DFT results

GGA-PBEsol gives PdPtGe2 (Pmc21) a theoretical band gap E_g of 0.00 eV. HSE predicts that Sr2Pb2Bi2AsCl3 (Cm) has a theoretical band gap E_g of 0.38 eV. GGA-PBE predicts that a two-dimensional (2D) nanosheet of ordered WS0.5Se1.5 (Pmn21) (3 monolayers) has a theoretical band gap E_g of 0.93 eV. r²SCAN predicts that YSc3InN5(010) (Imm2) (4.6 Å thick) has a theoretical band gap E_g of 1.46 eV. HSEsol predicts that ordered Mg0.5Zn0.5S0.5Se0.5(11-20) (P3m1) (8.1 Å thick) has a theoretical band gap E_g of 3.54 eV. MS2 gives a sheet of beta-GaSe (P63/mmc) (3 layers) a theoretical band gap E_g of 1.72 eV. As measured, GaSe (P63/mmc) has a band gap of 3.5 eV (film, doped, 1 layer, 77 K, scanning tunnelling spectroscopy). GGA-PBE predicts that ordered Ba0.5Sr0.5TiO3 (Cm) has a theoretical band gap E_g of 2.00 eV. Experiment gives Ba0.5Sr0.5TiO3 (alloy, Pm-3m) an optical gap of 3.2 eV (film, spin-coated at 8000 rpm on Si(100), annealed 850 C, reflectance Tauc plot). HSE06@PBE predicts that ordered Al0.5In0.5N(11-20) (R3m) (6.6 Å thick) has a theoretical band gap E_g of 2.03 eV. Experiment gives Al0.5In0.5N (alloy, wurtzite, P63mc) an optical gap of 2.56 eV (film, sputtered on sapphire, degenerate n-type 10^20-10^21 cm-3, Burstein-Moss shifted). r²SCAN+rVV10 gives a two-dimensional (2D) nanosheet of HfSSe (P3m1) (4 monolayers) a theoretical band gap E_g of 0.87 eV. GGA-PBE predicts that B2 BeCo(110) (7.3 Å thick) has a theoretical band gap E_g of 0.00 eV. BLYP predicts that B27 titanium monosilicide(001) (7.4 Å thick) has a theoretical band gap E_g of 0.00 eV. Measurements on bulk TiSi (Pnma) find a band gap of 0 eV (metallic, no gap). HSE06@PBE predicts that Al2GaB3N3P3 (P-62m) has a theoretical band gap E_g of 0.52 eV.